SiC [P3m1, no. 156], -3% biaxial strain in the (10-10) plane | DFT-r2SCAN | hole effective mass (harmonic mean over directions) 0.542 m₀; vs measured: unstrained SiC (6H, P63mc): hole mass = 1 m_e
ThNi4Al8 [I4/mmm] | DFT-r2SCAN | electronic density of states near the Fermi level (within about 0.4 eV) 0.362 states/eV per atom | isotropic shear modulus μ (Hill approximation) 91.12 GPa | VRH-averaged elastic modulus E 223.7 GPa | c11 295.4 GPa | c12 64.46 GPa | c13 63.07 GPa
C15 HfZn2 [Fd-3m] | CHGNet 0.3.0 (machine-learned potential) | isotropic shear modulus μ (Hill approximation) 19.15 GPa | VRH-averaged elastic modulus E 53.44 GPa | c11 107.4 GPa | c12 73.55 GPa | c44 20.82 GPa | polycrystalline Poisson's ratio ν (Hill average) 0.395
Hf2ZrTiN4 [R3m], +1% uniaxial strain along [11-20] | DFT-PBEsol | unit-cell edge length c 30.63 Å | crystal density 10.39 g/cm^3 | average nearest-neighbour interatomic distance 2.201 Å | d_min(Zr–first shell) 2.247 Å | longest Zr–X distance (X = first-shell neighbor) 2.286 Å | mean transverse normal strain -0.271 %
W3GeSi5 [Fmm2], at 12 GPa | SCAN | theoretical VBM–CBM gap 0.00 eV
CsTaS3 [P63mc, no. 186], on the lattice of CsTaSe3 | r2SCAN+rVV10 | theoretical direct band gap 0.922 eV
In2GaSb3 [I-4m2, no. 119], +3% biaxial strain in the (001) plane | PET-OMat-S (machine-learned potential) | strain energy Es 9.607 meV atom⁻¹ | average in-plane stress (tensile positive) 1.505 GPa
Ta3CrSe8, 2D form | DFT-PBE (remark: doubtful) | total magnetic moment per atom 0.12 μ_B/atom
In [I41/amd] | rev-vdW-DF2 | lowest optical phonon frequency at Γ (imaginary shown as negative) -25.73 cm-1
Sn6SiO8 [P63mc, no. 186], -0.8% biaxial strain in the (0001) plane | DFT-PBEsol | a 7.204 Å | unit-cell edge length c 11.84 Å | crystal density 5.419 g/cm^3 | average nearest-neighbour interatomic distance 1.941 Å | d_min(Sn–first shell) 2.069 Å | longest Sn–X distance (X = first-shell neighbor) 2.095 Å; vs measured: unstrained Sn6SiO8 (P63mc): a = 7.374, c = 11.96 Å (diffraction)
SiO2 [C2/c, no. 15], +1.6% biaxial strain in the (010) plane, other dimensions held | AM05 (remark: doubtful) | hole effective mass (harmonic mean over directions) 1.918 m₀
ordered Hf0.5Ti0.5O2 [Pc, no. 7] | DFT-PBEsol | hole effective mass (harmonic mean over directions) 1.152 m₀
Cd3Hg3S4Se2 [Cm], +1.6% uniaxial strain along [100] | DFT-PBEsol | a 22.23 Å | unit-cell parameter b 4.172 Å | unit-cell edge length c 6.818 Å | crystal density 6.435 g/cm^3 | average nearest-neighbour interatomic distance 2.557 Å | d_min(Se–first shell) 2.624 Å
CuAu-ordered Al0.5Ga0.5As, +0.5% uniaxial strain along [100] | GW (G0W0@PBE) | theoretical direct band gap 1.923 eV
Ta5Cr5N12 [P321, no. 150] | r2SCAN+rVV10 | electronic density of states near the Fermi level (within about 0.4 eV) 0.251 states/eV per atom | electron spin polarization in an energy window around EF 58.43 % | maximum local spin moment 2.229 μB
akimotoite (MgSiO3) [R-3], -1% uniaxial strain along [0001] | r2SCAN+rVV10 | lowest optical phonon frequency at Γ (imaginary shown as negative) 300.0 cm-1
Ge2Si [I4/mmm, no. 139] | PET-OMAD-S (machine-learned potential) | formation energy from the elements 0.34 eV atom⁻¹
MgYAuPb [F-43m, no. 216], +2% biaxial strain in the (001) plane | SevenNet-0 (machine-learned potential) (remark: without LO-TO splitting) | maximum zone-center phonon frequency (no LO-TO splitting) 183 cm-1
ordered MgSe0.25Te0.75 [P3m1, no. 156], -0.5% biaxial strain in the (0001) plane | DFT (LDA) | strain energy Es 0.329 meV atom⁻¹ | average in-plane stress (tensile positive) -0.323 GPa
Mn2GaAlIn2 [P4mm, no. 99] | MACE-MPA-0 (machine-learned potential) (remark: not the ground state; without LO-TO splitting) | maximum zone-center phonon frequency (no LO-TO splitting) 256 cm-1
C3Si2 [R3m, no. 160], -1% biaxial strain in the (11-20) plane | DFT-PBEsol | a 2.971 Å | unit-cell edge length c 37.15 Å | crystal density 3.213 g/cm^3 | average nearest-neighbour interatomic distance 1.719 Å | d_min(C–first shell) 1.524 Å | longest C–X distance (X = first-shell neighbor) 1.868 Å
SnGe3Si2N8 [Pm, no. 6] | DFT (LDA) (remark: doubtful: it includes the strain energy of another functional's geometry) | formation energy from the elements -0.74 eV atom⁻¹
CaZnAsI [Pmm2, no. 25] | PBE+SOC | formation energy from the elements -0.76 eV atom⁻¹
FePb2 [P42/mnm, no. 136] | DFT-PBE (remark: doubtful) | V/N 24.9 Å³ per atom
MnB2 [P6/mmm, no. 191], -1.5% biaxial strain in the (0001) plane | DFT-PBEsol | electronic density of states near the Fermi level (within about 0.4 eV) 0.272 states/eV per atom | maximum local spin moment 2.068 μB | strain energy Es 6.736 meV atom⁻¹ | average in-plane stress (tensile positive) -9.478 GPa; vs measured: unstrained MnB2 (P6/mmm): ordered moment = 2.6 μB (for Mn, 77 K)
wurtzite AlN [P63mc, no. 186], +1% uniaxial strain along [11-20] | DFT-PBEsol | lowest optical phonon frequency at Γ (imaginary shown as negative) 235.3 cm-1 | ε∞ (isotropic average) 4.573 | long-wavelength refractive index n∞ averaged over polarisation directions 2.139; vs measured: unstrained AlN (P63mc): electronic permittivity = 4.6, refractive index = 2.15 (at 413.3 nm)
β-MgCl2 [P-3m1, no. 164], +0.5% biaxial strain in the (0001) plane | DFT (LDA) | lowest optical phonon frequency at Γ (imaginary shown as negative) 164.4 cm-1
ordered Cd0.2Hg0.8S [R3m, no. 160] | DFT-PBEsol | V/N 25.2 Å³ per atom
LiTaO3 [R-3c] | WC | theoretical VBM–CBM gap 3.23 eV; vs measured: LiTaO3 (R3c): band gap = 4.53 eV (powder, diffuse reflectance)
SrCd [Pm-3m, no. 221] | DFT-r2SCAN | crystal density 5.033 g/cm^3 | average nearest-neighbour interatomic distance 3.500 Å | a 4.041 Å | ⟨d⟩ from the Cd site to its 8 NNs 3.500 Å; vs measured: a = 4.011 Å (CsCl type)
ordered Ta0.5Nb1.5Se3 [Pm, no. 6], +2% biaxial strain in the (001) plane | GFN1-xTB (tight binding) | electronic density of states near the Fermi level (within about 0.2 eV) 0.880 states/eV per atom | strain energy Es 4.181 meV atom⁻¹ | average in-plane stress (tensile positive) 1.552 GPa
CdZnSSe [Pmc21, no. 26], +2.4% uniaxial strain along [010] | DFT-PBEsol | a 3.956 Å | unit-cell parameter b 7.212 Å | unit-cell edge length c 6.624 Å | crystal density 5.076 g/cm^3 | average nearest-neighbour interatomic distance 2.424 Å | d_min(Cd–first shell) 2.534 Å